HfSi₃C₄ (P3m1), at 20 GPa | HSE06@PBE | calculated E_gap: 1.78 eV
Al2SeS (P-6m2), +0.8% biaxial strain in the (0001) plane | revPBE+D3(BJ) | calculated E_gap: 1.17 eV
rock-salt NiO | rSCAN (remark: doubtful) | calculated E_gap: 0.00 eV; vs lab value: band gap = 3.6 eV (direct)
MoFeSi₂ (P2₁), +4.5% shear strain between [010] and [100] | DFT-PBE | calculated E_gap: 0.00 eV
SnTiSr₂O₆ (P4/mmm) | HSEsol | calculated E_gap: 4.42 eV
Mo₃RuSi₈ (Cmmm), +2% uniaxial strain along [010], other dimensions held | DFT-PBEsol | calculated E_gap: 0.00 eV
cubic Laves phase LaAl₂ | DFT-PBEsol | calculated E_gap: 0.00 eV; vs lab value: band gap = 0 eV (a metal, no gap)
SnZnO₂ (P2₁/m) | HSE06@PBE | calculated E_gap: 1.70 eV
BaCd2Sb2 (P-3m1) | vdW-DF | calculated E_gap: 0.00 eV
PbI₂, 2D sheet, -1% biaxial strain in its plane | PBE0@PBE | calculated E_gap: 3.96 eV
tetragonal HfO₂ | PBE0 | calculated E_gap: 7.13 eV; vs lab value: HfO2 (monoclinic, P21/c): band gap = 5.54 eV (single crystal, optical measurement quoted from earlier work)
SnF₂ (P4₁2₁2), +2% biaxial strain in the (110) plane | PBEsol0 | calculated E_gap: 4.88 eV
ScAgO₂ (P3m1) | DFT (LDA) | calculated E_gap: 0.57 eV; vs lab value: ScAgO2 (R-3m): optical gap = 3.8 eV (powder, diffuse reflectance)
W2MoS5Se, sheet, -0.5% uniaxial strain along a shortest lattice vector | DFT-PBE | calculated E_gap: 1.77 eV
MoHfNa₂O₆ (R3) | DFT-HSE06 | calculated E_gap: 3.10 eV
β-SiC | GW (G₀W₀@PBE) | calculated E_gap: 2.24 eV; vs lab value: band gap = 2.2 eV (β (cubic, diamond-type))